First-principles data

* α-GaPO4 [P3121]: r2SCAN meta-GGA volume per atom 12.8 Å^3/atom [experiment: volume = 12.60 Å³/atom (173 K, diffraction)]